Computed values

r2SCAN+rVV10 with independent particles and HSE06's gap, where absorption reaches 1 per μm predicts that Ba2SmInTe5 (Cmc21) (on the r2SCAN+rVV10 structure) (remark: 4f levels left out) has a calculated optical gap of 1.50 eV.

r2SCAN with independent particles and HSE06's gap, where absorption reaches 1 per μm gives Li2SO4·H2O (#4) (at the r²SCAN equilibrium geometry) a calculated optical gap of 8.71 eV.

G0W0 and the Wannier-Mott model, for the lowest exciton, which may be dark or indirect gives chalcopyrite ZnSnAs2 (I-42d) (on the r2SCAN+rVV10 structure) (remark: with the binding by the Wannier–Mott model) a calculated optical gap of 0.68 eV. Experiment gives it a band gap of 0.7 eV.

G0W0 and the Wannier-Mott model, for the lowest exciton, which may be dark or indirect gives hexagonal GaInO3 (at the r²SCAN equilibrium geometry) (remark: estimated for the indirect exciton, with the direct one at 3.77 eV, and with the binding by the Wannier–Mott model) a calculated optical gap of 3.48 eV. Experiment gives GaInO3 (β-Ga2O3 type, C2/m) a band gap of 3.3 eV (approximate).

r2SCAN with independent particles and HSE06's gap, where absorption reaches 1 per μm predicts that CaWO4 (I41/a) (on the r2SCAN structure) has a calculated optical gap of 5.89 eV.

G0W0 and the Wannier-Mott model, for the lowest exciton, which may be dark or indirect gives Cd4P2I3 (Pbca) (on the r2SCAN+rVV10 structure) (remark: with the binding by the Wannier–Mott model) a calculated optical gap of 2.45 eV.

r2SCAN with independent particles and HSE06's gap, where absorption reaches 1 per μm predicts that Ge3Ru2 (#116) (at the r²SCAN equilibrium geometry) has a calculated optical gap of 1.50 eV. As measured, Ge3Ru2 (P-4c2) has a band gap of 0.34 eV (tetragonal high-temperature phase, high-temperature phase, gap derived from resistivity, resistivity vs temperature).

G0W0 and the Bethe-Salpeter equation, for the lowest exciton, which may be dark or indirect gives LaSbS2Br2 (P21/c) (on the r2SCAN+rVV10 structure) a calculated optical gap of 3.12 eV.

G0W0 and the Bethe-Salpeter equation, for the lowest exciton, which may be dark or indirect gives rock-salt sodium fluoride (#225) (at the r²SCAN equilibrium geometry) a calculated optical gap of 10.06 eV. In experiments on it, the band gap is 11.5 eV.

r2SCAN+rVV10 with independent particles and HSE06's gap, where absorption reaches 1 per μm predicts that HgSb4S8 (C2/c) (on the r2SCAN+rVV10 structure) (remark: by direct transitions alone, 0.35 eV above the indirect gap) has a calculated optical gap of 2.09 eV. Measurements on it find a band gap of 1.68 eV (powder, diffuse reflectance absorption edge).

r2SCAN with independent particles and HSE06's gap, where absorption reaches 1 per μm predicts that alpha-MgH2 (P42/mnm) (on the r2SCAN structure) (remark: by direct transitions alone, 0.94 eV above the indirect gap) has a calculated optical gap of 5.79 eV.

r2SCAN with independent particles and HSE06's gap, where absorption reaches 1 per μm predicts that chalcopyrite copper iron sulfide (at the r²SCAN equilibrium geometry) (remark: by direct transitions alone, 0.13 eV above the indirect gap) has a calculated optical gap of 1.71 eV. In experiments on it, the band gap is 0.53 eV.